Simulation summary

Sc3In [No. 221] was studied in r²SCAN, where its calculated electronic band gap equals 0.0 eV.
In experiments on Sr3BiN (Pm-3m), the optical gap is 0.89 eV (at an unstated temperature, by diffuse reflectance, on a powder). cubic antiperovskite Sr3BiN was studied in r²SCAN, where its calculated electronic band gap equals 0.6 eV.
Within HSE06, YZr3O3N3 [No. 199] is found to have a calculated electronic band gap of 3.4 eV.
Fe2Al7Si2 [No. 14] was studied in r²SCAN, where its calculated electronic band gap equals 0.0 eV.